First-principles data

revTPSS gives NbTiFe (Imma, #74) a mean density of states in a window of roughly ±0.2 eV centred on EF of 0.915 states/eV per atom, a spin polarisation near the Fermi level of 26.72 % and a largest local magnetic moment (spin contribution) of 1.384 μB.
DFT-r2SCAN predicts that Ge2O3 (R-3, #148) (remark: doubtful: it includes the strain energy of another functional's geometry) has a ΔEf of -1.59 eV atom⁻¹.
DFT-PBEsol gives KNaCu2Se2 (P-3m1) a V/N of 21.6 A^3/atom.
DFT-PBEsol predicts that Al2Sn2Se3S (Fmm2, #42) has a V/N of 24.8 A^3/atom.
DFT-PBEsol predicts that Lu2Mn3NiSi4 (C222, #21) (remark: without LO-TO splitting) has a highest-frequency Γ mode without LO–TO splitting of 461 cm-1.
DFT-r2SCAN predicts that Ca2RhAl3 (R-3m, #166) has a V/N of 19.6 A^3/atom.
DFT-HSE06 gives Cu2InGaSe2Te2 (C2, #5) (ε_biax = +3% in the (001) plane, all other strains zero) a calculated direct band gap of 0.829 eV, a strain energy Es of 17.15 meV per atom and a mean in-plane stress (negative in compression) of 3.241 GPa.
PET-OMAD-S (machine-learned potential) gives Ta2O5 (C2/m, #12) (remark: doubtful: a label or description may not fit the structure that was computed) a V/N of 18.2 A^3/atom. As measured, Ta2O5 (Pmmm) has a volume of 12.73 Å³/atom (diffraction).